DFT results

compound & space group & case & method & remark & result & experiment \\
\hline
InAl$_{5}$N$_{6}$ & Cm, #8 & under biaxial strain of +2.4% in the (100) plane & revTPSS & - & m$_{e}$* 0.25 mₑ & - \\
MgGeO$_{2}$ & P4/nmm, #129 & - & rev-vdW-DF2 & - & calculated smallest direct gap 2.246 eV & - \\
ordered Al$_{0.5}$Ga$_{0.5}$As & P1, #1 & - & DFT (LDA) & doubtful: it includes the strain energy of another functional's geometry & formation enthalpy -0.4 eV atom⁻¹ & - \\
Fe$_{6}$PtNi & P4/mmm, #123 & under biaxial strain of -1.5% in the (110) plane & DFT (LDA) & - & mean density of states in a window of roughly ±0.2 eV centred on E$_{F}$ 1.058 states/eV per atom; spin polarisation of the electronic states near the Fermi level -52.88 %; largest atomic spin magnetic moment 2.640 μB & - \\
Sr2ZrTiO6 & P4mm & - & SevenNet-l3i5 (machine-learned potential) & - & volume 14 A^3/atom & - \\
CaF2 & Fm-3m & -1% biaxial strain in the (001) plane & HSE06@PBE & - & calculated smallest direct gap 9.530 eV & unstrained CaF2 (fluorite, Fm-3m): smallest direct gap = 11.7 eV (single crystal, Γ15-Γ1 interband transition, above exciton peak, reflection spectra) \\
Hg$_{2}$ZnTe$_{3}$ & C2, #5 & - & revPBE & - & m$_{e}$* 0.24 mₑ & - \\
Ta$_{2}$Mo$_{2}$O$_{11}$ & R$\bar{3}$m, #166 & pressurized to 8 GPa & PBE+D3(BJ) & - & volume 13 A^3/atom & - \\
K$_{5}$LiSe$_{3}$ & P$\bar{6}$2m, #189 & - & revPBE+D3(BJ) & - & calculated smallest direct gap 1.597 eV & - \\
rock-salt YSb & Fm-3m & - & DFT (LDA) & - & volume 28 A^3/atom & volume = 29.28 Å³/atom (diffraction) \\
LiPt$_{2}$Ge & Fm$\bar{3}$m, #225 & - & SevenNet-l3i5 (machine-learned potential) & - & volume 14 A^3/atom & - \\
Ag$_{2}$GaBSi$_{2}$ & P$\bar{6}$m2, #187 & - & DFT-PBEsol & - & mean density of states in a window of roughly ±0.2 eV centred on E$_{F}$ 0.212 states/eV per atom & - \\